Simulation summary

A S substitutional on N (next to 4 Hf, 1 Mo and 1 Ti) in MoTiHf2N2 (Amm2) (1 in 8) was studied in HSE06, where its substitution energy equals 2.4 eV.
Within rev-vdW-DF2, the (110) facet of Sn3Nb2 (Cmce) (11.2 Å film) is found to have a density of states within about 0.2 eV of the Fermi level of 0.567 states/eV per atom.
A two-dimensional structure of RhTeBr (P3m1) (4 layers) was studied in rVV10 (remark: doubtful), where its work function equals 4.2 eV.
The (11-20) surface of NaLiBe2As2 (P-3m1) (3.8 Å film) was studied in LDA, where its ionization energy equals 4.3 eV.
Within PBEsol, Hf2Ta2C3 (R3m) is found to have a volume of 13 Å³ per atom.
A Rb substitutional on Cs (next to 2 Br, 3 Cl and 1 H) in Cs4HCl2Br (P2/m) (1 in 16) was studied in r2SCAN, where its substitution energy equals 0.1 eV.
Within PBEsol, the (100) facet of LiFrPo (P4/nmm) (10.3 Å film) is found to have a surface energy of 0.3 J/m².
Within PBEsol, a (100) surface slab of Fe4NbB2 (about 8 Å thick (on the ordered crystal's own axes)) is found to have a work function of 4.7 eV.
A Ca substitutional on Ba in MnYBaS4 (P21/m) (1 in 4) was studied in HSE06 (remark: doubtful: it includes the strain energy of another functional's geometry), where its substitution energy equals 0.8 eV.
A Pt substitutional on Rh (next to 1 P) in ordered RhNiAs0.5P0.5 (P4mm) (1 in 8) was studied in HSE06, where its substitution energy equals 1.0 eV.
Within r2SCAN, the (100) facet of RhIr2Fe (I-4m2) (7.5 Å film) is found to have a work function of 5.0 eV.
A neutral Sn-on-Te antisite (next to 2 Ba and 4 Sn) in Sn2BaTe3 (Pmc21) (24-atom cell) was studied in HSE06 (remark: doubtful: the step to a band edge, which was taken from another method's bands, may not hold here), where its theoretical gap between filled and empty levels equals 0.000 eV.
The neutral P self-interstitial in Al5GaP3As3 (Pm) (24-atom cell, from the pure elements) was studied in HSE06 (remark: doubtful: it includes the strain energy of another functional's geometry), where its formation energy equals 3.8 eV.
Within rSCAN, an Al substitutional on Cd in ordered Mg0.25Cd0.25Hg0.5Te (P-42m) (1 in 4) (remark: doubtful: it includes the strain energy of another functional's geometry) is found to have a substitution energy of 0.7 eV.
A15 V3Ge (Pm-3n) was studied in vdW-DF3-opt1, where its density of states within about 0.4 eV of the Fermi level equals 1.281 states/eV per atom.
Within HSE06, neutral interstitial F in ordered In0.5Ga0.5P0.25As0.75 (Pm) (32-atom cell) is found to have a theoretical widest gap near the Fermi level of 0.844 eV and a theoretical gap between filled and empty levels of 0.000 eV.
The (100) facet of trirutile-type Ta2NiO6 (7.1 Å film) was studied in r²SCAN+rVV10, where its magnetic moment equals 0.2 μB per atom.
A neutral missing Bi atom in Bi2LaLi2Na (C2/m) (24-atom cell) was studied in SCAN+rVV10, where its net spin moment of the cell equals 1 μB and its largest spin moment on one atom equals 0.116 μB.
Within r2SCAN, ScYO4 (Cm) is found to have an onset of strong absorption (10 per μm) of 4.683 eV, a reflectance at 589 nm of 12.72 %, a refractive index at 589 nm of 2.108, an extinction coefficient at 589 nm of 0.000, a refractive index at 193 nm of 2.533 and an extinction coefficient at 193 nm of 0.764.
The (0001) facet of AgAu3 (P63/mmc) (7.2 Å film) was studied in r²SCAN+rVV10, where its density of states within about 0.2 eV of the Fermi level equals 0.398 states/eV per atom.
Within PBEsol, a Si substitutional on As in BaSbAs (P3m1) (1 in 9) is found to have a density of states within about 0.4 eV of the Fermi level of 0.366 states/eV per atom.
orthorhombic CdP2 was studied in HSEsol, where its theoretical band gap equals 2.0 eV. In the lab, CdP2 (P43212) shows a band gap of 2.02 eV (single crystal, 293 K).
Within HSE06, the (11-20) facet of Pd2Co3Fe (P3m1) (6.5 Å film) is found to have a theoretical band gap of 0.0 eV.
An Au substitutional on Fe (site 2 of 4) in Fe13Ge3 (Pm-3m) (1 in 26) was studied in PBEsol (remark: doubtful), where its net spin moment of the cell equals 46.99 μB.
A (010) surface slab of Zn2AuCa (about 10 Å thick (on the ordered crystal's own axes), with Sr for the outermost Ca) was studied in HSE06, where its density of states within about 0.2 eV of the Fermi level equals 0.513 states/eV per atom.
Within r2SCAN, the (100) surface of GdOCl (P4/nmm) (7.8 Å film) is found to have an electron affinity of 2.0 eV.
The (110) facet of CuPt4Co3 (P4/mmm) (5.7 Å film) was studied in r2SCAN, where its mean distance to the nearest neighbour equals 2.614 Å, its distance between the film's outermost nuclei equals 3.823 Å and its shortest distance between two atoms equals 2.585 Å.
Within r2SCAN, the (100) facet of ordered InCl0.6I0.4 (C2/m) (19.0 Å film) is found to have a surface energy of 0.0 J/m².
Within SG4, a neutral missing Ti atom in Mo2NbTi (Fm-3m) (32-atom cell, from the pure elements) (remark: doubtful: it includes the strain energy of another functional's geometry) is found to have a formation energy of 4.0 eV.
Within PBEsol, As substituting for Bi (next to 8 Bi and 4 Ca) in CaLaBi6 (P4/mmm) (1 in 24) is found to have a density of states within about 0.4 eV of the Fermi level of 0.551 states/eV per atom.
The (11-20) facet of Ag2AuSr (R3m) (4.7 Å film) was studied in PBEsol (remark: doubtful), where its work function equals 4.0 eV.
Within BEEF-vdW, a (10-10) surface slab of EuMg2 (about 11 Å thick, with Sr for the outermost Eu) is found to have a density of states within about 0.2 eV of the Fermi level of 0.972 states/eV per atom, a spin polarisation near the Fermi level of 9.97 % and a largest spin moment on one atom of 6.683 μB.